* tetragonal Zn3S2Se in I-4m2, neutral Se vacancy, -1.5% biaxial strain in the (001) plane, 30-atom supercell: DFT (LDA) calculated widest DOS gap near the Fermi level EF 1.830 eV, calculated E_gap (HOMO-LUMO) 1.830 eV
* (001) rock-salt tantalum(IV) carbide surface, 13.4 Å thick film: DFT (PBE) E_surf 1.51 J m-2; vs expt.: TaC (phase not stated): mean surface energy 1.29 J/m² (1373 K)
* rhombohedral SnBiSbTe4 in R3m: DFT (LDA) (remark: without LO-TO splitting) top zone-centre optical mode 160 1/cm
* (010) orthorhombic Ba6SiGeI4 surface in Fdd2, 7.1 Å thick film: DFT (PBE) VBM depth below vacuum 2.59 eV
* SnGeSb4Te4Se4, 2D sheet: DFT (PBE) (remark: doubtful: it includes the strain energy of another functional's geometry) E_mix (reference: SnGeSb4Te8 and SnGeSb4Se8 sheets of the same type) 15.27 meV per atom
* fluorite-type Al2Cu, Ag substitutional on Cu, 1 out of 8: DFT (PBEsol) ΔE_sub 0.53 eV
* monoclinic Ge4S2SeTe in Cm: DFT (PBEsol) cell length a 13.41 angstrom, unit-cell parameter b 3.911 angstrom, cell parameter along the c axis 6.708 angstrom, crystal density 5.358 g/cm^3, average distance from each atom to its closest neighbor 2.577 angstrom, β angle of the conventional unit cell 98.56 deg
* tetragonal NbN (niobium(III) nitride) in I41md: DFT (PBEsol) volume 10.7 Å3/atom; vs expt.: NbN (Fm-3m): volume 10.50 Å³/atom (diffraction)
* AuCuSn2, (10-10)-oriented slab, approx. thickness 7 Å, In instead of the outermost Sn: DFT (PBEsol) average distance from each atom to its closest neighbor 2.623 angstrom, thickness between the outermost atoms 5.508 angstrom, distance from a substituted site to the nearest host atom in the film 2.624 angstrom
* (100) tetragonal zirconium(IV) oxide surface, 5.4 Å thick film: DFT (PBE) electron affinity χ 2.30 eV; vs expt.: ZrO2 (phase not stated): electron affinity 2.5 eV
* Cd3HgTe4 in P-43m, S substituting for Te, 1 in 16: DFT (PBE) (remark: doubtful: it includes the strain energy of another functional's geometry) ΔE_sub -0.26 eV
* 4H-Ge in P63/mmc, B substituting for Ge (site 2 of 2), 1 in 32: DFT (PBE) ΔE_sub 1.09 eV
* (11-20) rhombohedral RbO3Br surface in R3m, 12.3 Å thick film: DFT (r2SCAN) electron affinity χ 2.28 eV
* monoclinic CdZnP2S6 in C2, 2D sheet, 1 monolayer: PBE+D3(BJ) average distance from each atom to its closest neighbor 2.163 angstrom, thickness between the outermost atoms 3.317 angstrom, cell length a 6.067 angstrom
* (11-20) wurtzite aluminium arsenide surface in P63mc, 4.0 Å thick film: DFT (PBE) calculated band gap 2.01 eV; vs expt.: bulk AlAs (phase not stated): band gap 2.23 eV (4 K, indirect)
* trigonal H2P2ZrO6 in P-3m1, 2D sheet, 2 monolayers: HSE06@PBE VBM depth below vacuum 7.90 eV
* (11-20) rhombohedral ZnSiPAs surface in R3m, 3.8 Å thick film: WC calculated minimum direct band gap 1.397 eV
* orthorhombic Pt10In2AsP in Pmmm: PET-OMat-S (machine-learned potential) enthalpy of formation -0.39 eV per atom
* monoclinic In2AlGaP3As in Cm: MACE-MPA-0 (machine-learned potential) arithmetic mean of the Voigt and Reuss shear moduli 34.23 GPa, isotropic Young's modulus in the Voigt–Reuss–Hill (VRH) scheme 89.13 GPa, alloy formation enthalpy from the Cmm2 parent compounds In2Ga2P3As and In2Al2P3As 1.004 meV per atom, ν (Hill average) 0.302, empirically predicted hardness HV 5.169 GPa, polycrystalline longitudinal sound velocity 5.341 km/s
* (0001) hexagonal Ni3Sn surface, 8.5 Å thick film: DFT (PBE) (remark: doubtful) electronic density of states near the Fermi level (within about 0.2 eV) 0.951 states/eV per atom
* ilmenite-type lithium metaniobate in R-3: GW (G0W0@PBE) calculated band gap 5.71 eV; vs expt.: LiNbO3 (R3c): band gap 3.95 eV (optical absorption)
* (100) tetragonal Cu3Se2 surface in P-421m, 12.5 Å thick film: DFT (r2SCAN) E_vac − EF 5.63 eV
* (110) tetragonal ordered Hf0.5Ti0.5N surface in P4/mmm, 6.6 Å thick film: DFT (PBEsol) electronic density of states near the Fermi level (within about 0.2 eV) 0.404 states/eV per atom
* (11-20) AlB2-type vanadium diboride surface, 9.0 Å thick film: DFT (LDA) E_vac − EF 5.65 eV; vs expt.: VB2 (P6/mmm): work function 3.88 eV (probably effective work function, thermionic emission)